Simulation summary

DFT (r2SCAN) run on CrB-type YGe(100), 4.2 Å thick film finished: calculated bandgap energy = 0.00 eV [measured: bulk YGe (Cmcm): band gap 0 eV (metallic, no gap)]
DFT (r2SCAN) run on VSnS4 (vanadium tin sulfide) [No. 74], neutral Sn-on-vanadium antisite, cell size N_atoms = 36 finished: average outward displacement of the defect's nearest neighbors = 0.144 angstrom, largest host-atom relaxation distance = 0.377 angstrom
HSE12 run on Ba2Cu4GeSb3 [No. 115], neutral vacancy on the Cu sublattice (site 1 of 3), cell size N_atoms = 30 finished: D(E) averaged from about 0.4 eV below to about 0.4 eV above EF = 0.303 states/eV per atom
DFT (PBEsol) run on SrCuO2 (strontium copper oxide) [No. 63], substitutional Cd on the Cu site, on 1 of 8 sublattice sites finished: D(E) averaged from about 0.4 eV below to about 0.4 eV above EF = 0.215 states/eV per atom
OFR2 run on Gd2GeO5 [No. 14], substitutional W on the Ge site, on 1 of 4 sublattice sites (remark: doubtful: it includes the strain energy of another functional's geometry) finished: substitution energy E_sub = 1.18 eV
DFT (r2SCAN) run on ordered LaIn0.2Al0.8 [No. 123], neutral vacancy on the La sublattice (site 3 of 3), cell size N_atoms = 40 finished: average outward displacement of the defect's nearest neighbors = -0.318 angstrom, largest host-atom relaxation distance = 0.647 angstrom
SCAN+rVV10 run on ScCo2Ga3 intermetallic [No. 63] (remark: doubtful: the cell isn't fully relaxed) finished: heat of formation = -0.44 eV/atom
DFT (PBEsol) run on Sc2Zn intermetallic [No. 139], (100) surface plane, 8.1 Å thick film finished: surface energy γ = 1.45 J/m2
SevenNet-l3i5 (machine-learned potential) run on SiBi3O7 [No. 173], neutral vacancy on the Si sublattice, 44-atom supercell, referenced to the pure elements finished: formation energy = 10.62 eV
DFT (r2SCAN) run on MoPd3 intermetallic [No. 139], (100) surface plane, 3.8 Å thick film finished: surface energy γ = 2.06 J/m2
hybrid DFT (HSE06) run on Sn3Se4 (tin selenide) [No. 12], (110) surface plane, 11.5 Å thick film finished: E_vac − E_CBM = 4.90 eV
DFT (r2SCAN) run on LiAlP2S6, nanosheet finished: calculated widest gap in the density of states around EF = 3.322 eV, calculated E_LUMO − E_HOMO = 3.322 eV
DFT (PBEsol) run on CoPSe(001) [No. 61], 5.5 Å thick film finished: surface energy γ = 0.68 J/m2
hybrid DFT (HSE06) run on Ru3PtGa4 intermetallic [No. 166], (10-10) surface plane, 6.1 Å thick film finished: D(E) averaged from about 0.2 eV below to about 0.2 eV above EF = 0.431 states/eV per atom
WC run on Sr2CrNbO6 (strontium chromium niobium oxide) [No. 12] (remark: not the ground state) finished: calculated widest gap in the density of states around EF = 0.637 eV, calculated E_LUMO − E_HOMO = 0.637 eV [measured: Sr2CrNbO6 (Fm-3m): band gap 2.36 eV (diffuse reflectance)]
hybrid DFT (HSE06) run on gamma-Ba4Ta2O9 [No. 176], substitutional P on the O site (4-fold site), on 1 of 18 sublattice sites finished: lattice parameter along the a axis = 6.084 angstrom, unit cell dimension c = 16.88 angstrom, d_avg (doped site to nearest atom) = 2.519 angstrom, ΔV_atom/V_atom = 2.187 %
DFT-LDA run on ZrSn2S6 (zirconium tin sulfide) [No. 162], nanosheet, 1 monolayer (remark: doubtful: it includes the strain energy of another functional's geometry) finished: heat of formation = -0.77 eV/atom
DFT (PBEsol) run on Pd4P (palladium phosphide) [No. 88] finished: heat of formation = -0.43 eV/atom
r2SCAN+D3(BJ) run on ordered PdTeSe0.5S0.5, nanosheet finished: lattice parameter along the a axis = 3.821 angstrom, vertical height h between the lowest and highest atoms = 7.694 angstrom
hybrid DFT (HSE06) run on BaSrGe3 [Cmcm], (001) surface, 4.2 Å film finished: vacuum work function = 2.88 eV
hybrid DFT (HSE06) run on LaY4 intermetallic [No. 166], neutral vacancy on the La sublattice, cell size N_atoms = 35 finished: D(E) averaged from about 0.4 eV below to about 0.4 eV above EF = 1.341 states/eV per atom
rev-vdW-DF2 run on D024 TiPd3 [P63/mmc] (remark: doubtful: it includes the strain energy of another functional's geometry) finished: heat of formation = -0.66 eV/atom [measured: formation enthalpy -260 kJ/mol (powder, direct synthesis calorimetry)]
r2SCAN+D3(BJ) run on Mg7ReC12 (magnesium rhenium carbide) [No. 12], dopants on nearby sites (remark: doubtful: it includes the strain energy of another functional's geometry) finished: pair association energy (negative favors association) = -0.586 eV
SevenNet-0 (machine-learned potential) run on Sc4PdZnGa2 [R-3m] finished: bulk elastic modulus = 80 GPa